V5S8 [C2/m]
functional: r2SCAN, at 300 K with vibrations
V(300 K) from r2SCAN with phonon contributions: 19.42 Å³/atom

Zr₁₃Hg₆N₈ [P3̄m1, No. 164]
functional: r2SCAN, at 300 K with vibrations
V(300 K) from r2SCAN with phonon contributions: 16.45 Å³/atom

B33 TiNi [Cmcm]
functional: r2SCAN, at 300 K with vibrations
V(300 K) from r2SCAN with phonon contributions: 13.66 Å³/atom
expt.: TiNi (P21/m): volume = 13.69 Å³/atom (diffraction)

chalcopyrite MgSiAs₂ [I4̄2d, No. 122]
functional: r2SCAN, at 300 K with vibrations
V(300 K) from r2SCAN with phonon contributions: 23.55 Å³/atom

YZrAs₂ [R3̄m, No. 166]
functional: r2SCAN, at 300 K with vibrations
V(300 K) from r2SCAN with phonon contributions: 22.44 Å³/atom

LaF₃ [Pnma, No. 62]
functional: r2SCAN, at 300 K with vibrations
V(300 K) from r2SCAN with phonon contributions: 14.46 Å³/atom
expt.: LaF3 (P-3c1): volume = 13.74 Å³/atom (diffraction)